[DFT (r2SCAN)] GdO4SbU2 (#123): density ρ = 9.94 g/cm3, crystal binding energy relative to isolated atoms = 6.66 eV atom⁻¹
[DFT (PBEsol)] C2Co2Y3 (#119): ΔEf = -0.34 eV atom⁻¹
[DFT (r2SCAN)] InNbS2 (#187): net magnetization = 0.00 μB per atom
[hybrid DFT (HSE06)] Li2CrO4 (lithium chromate) (#63): calculated minimum vertical gap between the valence and conduction bands = 3.88 eV
[DFT (r2SCAN)] BaK3O5Rh (#1): atomic volume = 17.5 Å3/atom
[r2SCANh] HfO8WY2 (#5): ΔEf = -3.42 eV atom⁻¹
[r2SCAN+U+rVV10] Ba2MnO2(BO3) (Ima2) (remark: the magnetic order is undecided): net magnetization = 0.44 μB per atom
[GW (G0W0@r2SCAN)] cubic perovskite barium zirconium sulfide: calculated band gap = 1.50 eV; vs lab value: BaZrS3 (Pnma): band gap = 1.88 eV (powder, diffuse reflectance)
[rev-vdW-DF2] PtTe (#166): density ρ = 10.96 g/cm3, decomposition energy (negative if stable) = 43 meV per atom, Fermi-level density of states = 0.55 per eV per atom
[DFT (r2SCAN)] SbSeI (Pnma): density ρ = 5.35 g/cm3, decomposition energy (negative if stable) = -32 meV per atom, crystal binding energy relative to isolated atoms = 2.47 eV atom⁻¹; vs lab value: density = 5.88 g/cm³ (298 K, X-ray)
[DFT (r2SCAN)] cubic double perovskite AgCs2I6In: net magnetization = 0.00 μB per atom
[DFT (r2SCAN)] CuS2 (copper disulfide) (#62): atomic volume = 18.9 Å3/atom; vs lab value: CuS2 (P21): volume = 15.46 Å³/atom (293 K, diffraction)
[DFT (r2SCAN)] AsGdPd (#186) (remark: the magnetic order is undecided): max. atomic moment = 7.03 Bohr magnetons, volume magnetization μ0M = 1.34 T, spin polarization ratio at the Fermi energy (absolute value) = 78 %, ferromagnetic stabilization energy relative to the lowest competing magnetic order = 0.0 meV per magnetic atom
[DFT (r2SCAN)] Mn7O12 (#12): ΔEf = -2.02 eV atom⁻¹
[hybrid DFT (HSE06)] CdO2Rb2 (#72): calculated band gap = 2.67 eV
[DFT (r2SCAN)] Cr2S2Se (#2): max. atomic moment = 2.71 Bohr magnetons, volume magnetization μ0M = 0.00 T, ferromagnetic stabilization energy relative to the lowest competing magnetic order = -8 meV per magnetic atom
[DFT (r2SCAN)] CsRh2Sb2 (#139): ΔEf = -0.58 eV atom⁻¹
[r2SCAN+rVV10 with independent particles and HSE06's gap] NbCl5 (niobium pentachloride) (#2), gap: HSE06, wavelength: 589, thickness: 500: independent-particle electronic dielectric constant = 4.50
[DFT (r2SCAN)] Ba2PbRh3 (#166): net magnetization = 0.00 μB per atom
[DFT (r2SCAN)] Al4CePt4 (#194) (remark: the magnetic order is undecided): net magnetization = 0.00 μB per atom
[r2SCAN+rVV10] AlBi2I5 (#11): atomic volume = 41.7 Å3/atom
[DFT (r2SCAN)] NaW2O6 (P-4m2): max. atomic moment = 0.35 Bohr magnetons, volume magnetization μ0M = 0.09 T, spin polarization ratio at the Fermi energy (absolute value) = 98 %, ferromagnetic stabilization energy relative to the lowest competing magnetic order = 56 meV per magnetic atom
[hybrid DFT (HSE06)] BrGeN (#29): atomic volume = 22.7 Å3/atom
[DFT (r2SCAN)] LiY2CuTe4 (P3m1): ε∞ (r2SCAN) = 8.15
[DFT (r2SCAN)] AuS2Tl (#12): atomic volume = 27.7 Å3/atom
[PBE+U] Co2O3Zn (#9): ΔEf = -1.39 eV atom⁻¹
[DFT (r2SCAN)] HgCd2O3 (C2/m): atomic volume = 14.2 Å3/atom
[DFT (r2SCAN)] LiMoO6Os (#113): ΔEf = -1.78 eV atom⁻¹
[DFT (r2SCAN)] Hf4K2O9 (#166): atomic volume = 15.1 Å3/atom
[DFT (PBE)] BiLaMn2O6 (#31): atomic volume = 12.2 Å3/atom
[DFT (r2SCAN)] Bi7Cd4Sn (#3): density ρ = 8.52 g/cm3, decomposition energy (negative if stable) = 86 meV per atom, crystal binding energy relative to isolated atoms = 1.87 eV atom⁻¹, Fermi-level density of states = 0.44 per eV per atom
[DD-r2SCANH with spin-orbit coupling] Ac2TeI4 (C2/m): offset of the lowest direct gap above the band gap computed with DD-r²SCANH = 0.22 eV